r2SCAN gives W2Ir3B5 (space group Imm2) a volume of 11 Å³/atom.

r2SCAN+rVV10 predicts that KNiGe (space group P4/nmm) (remark: the magnetic order is undecided) has a maximum local moment m_max of 0.02 μ_B, a magnetic polarization J of 0.02 T, an abs(P(E_F)) of 24 % and a ferromagnetic stabilization energy relative to the lowest competing magnetic order of 3 meV per magnetic atom.

HSE06+D3 gives CdI2-type MnI2 a volume of 32 Å³/atom.

r2SCAN+U gives LiMoO2 (space group C2/m) a volume of 10 Å³/atom.

r2SCAN+U gives MnTcBr6 (space group R-3) a computed bandgap of 1.2 eV.

r2SCAN predicts that LaNiPt4 (space group P6/mmm) has a density ρ of 15.25 g/cc, a formation energy ΔE_cp relative to the most competing phases of -3 meV/atom, a cohesive energy E_c of 5.99 eV atom⁻¹ and a density of states at the Fermi energy of 0.66 per eV per atom.

HSE06 predicts that ZrBeAs2 (space group P3m1) has a volume of 19 Å³/atom.

r2SCAN+rVV10 predicts that NaCuTe (space group I4mm) has a density ρ of 5.36 g/cc, a formation energy ΔE_cp relative to the most competing phases of 28 meV/atom and a cohesive energy E_c of 3.16 eV atom⁻¹.

r2SCAN gives KLi2Gd2As3 (space group R-3m) a rigidity modulus of 34 GPa and a Young's modulus of 81 GPa.

r2SCAN+rVV10 gives Sn2P2S6 (space group C2/m) a ΔH_f of -0.4 eV atom⁻¹.

r2SCAN+U gives FeV2O4 (space group Fddd) a volume of 11 Å³/atom. In the lab, FeV2O4 (Fd-3m) shows a volume of 10.79 Å³/atom (diffraction).

r2SCAN predicts that ThNi4P2 (space group P42/mnm) (remark: the magnetic order is undecided) has a maximum local moment m_max of 0.20 μ_B, a magnetic polarization J of 0.10 T, an abs(P(E_F)) of 24 % and a ferromagnetic stabilization energy relative to the lowest competing magnetic order of 3 meV per magnetic atom.